DFT results

At the DFT (LDA) level, ordered Mg2Si0.75Ge0.25 [#221] shows a Voigt–Reuss–Hill shear modulus of 45.71 GPa, a Young's modulus E in the Hill approximation of 108.9 GPa, a highest Γ-point phonon frequency of the simulation cell of 332.7 1/cm, an alloy formation enthalpy from the Fm-3m parent compounds Mg2Si and Mg2Ge of -0.076 meV/atom, a ν (Hill average) of 0.191 and a longitudinal wave velocity of the polycrystalline aggregate of 7.121 km/s.
At the PET-OMAD-S (machine-learned potential) level, epsilon-ZrH2 [I4/mmm] (at 10 GPa) shows a Voigt–Reuss–Hill shear modulus of 35.60 GPa, a Young's modulus E in the Hill approximation of 99.68 GPa, an elastic tensor component C11 of 247.0 GPa, an elastic tensor component C12 of 131.8 GPa, an elastic tensor component C13 of 143.1 GPa and an elastic tensor component C33 of 182.7 GPa.
At the DFT-PBEsol level, Sn3PbO8 [Immm] shows a Voigt–Reuss–Hill shear modulus of 73.58 GPa, a Young's modulus E in the Hill approximation of 193.6 GPa, a highest Γ-point phonon frequency of the simulation cell of 705.4 1/cm, a ν (Hill average) of 0.315, a longitudinal wave velocity of the polycrystalline aggregate of 6.014 km/s and an aggregate shear-wave velocity VS of 3.123 km/s.
At the PET-OMAD-S (machine-learned potential) level, half-Heusler NbFeBi shows a Voigt–Reuss–Hill shear modulus of 58.40 GPa, a Young's modulus E in the Hill approximation of 155.8 GPa, an elastic tensor component C11 of 289.5 GPa, an elastic tensor component C12 of 90.24 GPa, an elastic tensor component C44 of 40.21 GPa and a ν (Hill average) of 0.334.
Experiment gives Ca (Fm-3m) at ambient pressure a shear modulus of 7.9 GPa, a Young's modulus of 19.61 GPa (298 K), a C11 of 27 GPa, a C12 of 18 GPa and a C44 of 14 GPa (single crystal). Experiment gives Ca (fcc (A1), Fm-3m) at ambient pressure a Poisson's ratio of 0.305 (348 K). According to PET-OMAD-S (machine-learned potential), fcc calcium (at 1.5 GPa) has a Voigt–Reuss–Hill shear modulus of 9.17 GPa, a Young's modulus E in the Hill approximation of 24.13 GPa, an elastic tensor component C11 of 26.41 GPa, an elastic tensor component C12 of 19.38 GPa, an elastic tensor component C44 of 17.05 GPa and a ν (Hill average) of 0.315.
In experiments on LiI (Fm-3m), the longitudinal speed of sound is 2.846 km/s (isotropic speed). In experiments on LiI (NaCl structure, Fm-3m), the shear modulus is 10.89 GPa (polycrystal, 298 K, Voigt-Reuss-Hill average of single-crystal constants, from single-crystal elastic constants), the Young's modulus is 27.45 GPa (polycrystal, 298 K, Voigt-Reuss-Hill average of single-crystal constants, from single-crystal elastic constants) and the Poisson's ratio is 0.262 (polycrystal, 298 K, Voigt-Reuss-Hill average of single-crystal constants, from single-crystal elastic constants). At the DFT-PBEsol level, LiI (lithium iodide) [#186] shows a Voigt–Reuss–Hill shear modulus of 4.54 GPa, a Young's modulus E in the Hill approximation of 12.46 GPa, a ΔE relative to the B1 phase of 9.84 meV/atom, a ν (Hill average) of 0.371 and a longitudinal wave velocity of the polycrystalline aggregate of 2.518 km/s.
According to EAM (force field), TiCuAl2 [#123] (remark: doubtful: it relaxed to a cell whose proportions differ from the given one's by over 8%) has a Voigt–Reuss–Hill shear modulus of 35.58 GPa, a Young's modulus E in the Hill approximation of 92.70 GPa, an elastic tensor component C11 of 110.8 GPa, an elastic tensor component C12 of 74.99 GPa, an elastic tensor component C13 of 59.97 GPa and an elastic tensor component C33 of 98.63 GPa.
According to PET-MAD-S 1.6 (machine-learned potential), Ta3MoC2 [#156] has a Voigt–Reuss–Hill shear modulus of 109.7 GPa, a Young's modulus E in the Hill approximation of 286.2 GPa, an elastic tensor component C11 of 413.7 GPa, an elastic tensor component C12 of 134.1 GPa, an elastic tensor component C13 of 164.8 GPa and an elastic tensor component C33 of 450.1 GPa.
According to PET-OMAD-S (machine-learned potential), RuIr [#164] has a Voigt–Reuss–Hill shear modulus of 190.9 GPa, a Young's modulus E in the Hill approximation of 484.1 GPa, an elastic tensor component C11 of 634.6 GPa, an elastic tensor component C12 of 183.2 GPa, an elastic tensor component C13 of 212.9 GPa and an elastic tensor component C33 of 642.0 GPa.
According to DFT-PBEsol, InAlO3 [#160] (+2.4% biaxial strain in the (0001) plane) has a Voigt–Reuss–Hill shear modulus of 82.52 GPa, a Young's modulus E in the Hill approximation of 214.0 GPa, an elastic tensor component C11 of 262.3 GPa, an elastic tensor component C12 of 125.7 GPa and an elastic tensor component C13 of 127.2 GPa.
At the DFT-PBEsol level, MgTe (magnesium telluride) [#36] shows a Voigt–Reuss–Hill shear modulus of 11.14 GPa, a Young's modulus E in the Hill approximation of 30.33 GPa, a highest Γ-point phonon frequency of the simulation cell of 275.6 1/cm, a ν (Hill average) of 0.361, a longitudinal wave velocity of the polycrystalline aggregate of 3.688 km/s and an aggregate shear-wave velocity VS of 1.718 km/s.
According to DFT-PBE, B2 RhAl [Pm-3m] has a Voigt–Reuss–Hill shear modulus of 90.85 GPa, a Young's modulus E in the Hill approximation of 236.0 GPa, an elastic tensor component C11 of 288.1 GPa, an elastic tensor component C12 of 149.5 GPa, an elastic tensor component C44 of 108.9 GPa and a ν (Hill average) of 0.299.
In the lab, Li2O (Fm-3m) at ambient pressure shows a Young's modulus of 140 GPa (ceramic), a C11 of 202 GPa (300 K, inelastic neutron scattering), a C12 of 25 GPa and a C44 of 59 GPa (300 K, inelastic neutron scattering). According to DFT-PBEsol, antifluorite lithium oxide (at 10 GPa) has a Voigt–Reuss–Hill shear modulus of 87.86 GPa, a Young's modulus E in the Hill approximation of 212.5 GPa, an elastic tensor component C11 of 257.8 GPa, an elastic tensor component C12 of 53.90 GPa and an elastic tensor component C44 of 79.56 GPa.
Experimentally, AlN (P63mc) at ambient pressure has a shear modulus of 135 GPa (isotropic average of measured elastic constants), a Young's modulus of 340 GPa (98% AlN ceramic), a C11 of 410.5 GPa (single crystal, ultrasonic pulse-echo) and a C12 of 149 GPa. Experimentally, AlN (wurtzite, P63mc) at ambient pressure has a C13 of 100 GPa (300 K). At the DFT-PBEsol level, wurtzite aluminum nitride [#186] (at 15 GPa) shows a Voigt–Reuss–Hill shear modulus of 118.9 GPa, a Young's modulus E in the Hill approximation of 309.3 GPa, an elastic tensor component C11 of 439.0 GPa, an elastic tensor component C12 of 199.4 GPa and an elastic tensor component C13 of 166.5 GPa.
Experiment gives CdSe (P63mc) a shear modulus of 15.29 GPa (polycrystal, 295 K, from pulse-echo speeds of sound), a Young's modulus of 42 GPa, a Poisson's ratio of 0.37, a longitudinal speed of sound of 3.86 km/s (300 K), a transverse speed of sound of 1.59 km/s and a Debye temperature of 181 K. At the PET-OMAD-S (machine-learned potential) level, CdSe [Cmc21] shows a Voigt–Reuss–Hill shear modulus of 14.19 GPa, a Young's modulus E in the Hill approximation of 38.98 GPa, a ν (Hill average) of 0.373, a longitudinal wave velocity of the polycrystalline aggregate of 3.527 km/s, an aggregate shear-wave velocity VS of 1.586 km/s and a ΘD (elastic) of 175.0 K.
At the DFT-PBEsol level, rock salt calcium selenide (-1.2% biaxial strain in the (001) plane) shows a Voigt–Reuss–Hill shear modulus of 36.59 GPa, a Young's modulus E in the Hill approximation of 90.39 GPa, a total energy per atom referenced to zero strain of 3.516 meV/atom, a mean in-plane stress σ∥ (positive = tensile) of -1.702 GPa and a ν (Hill average) of 0.235.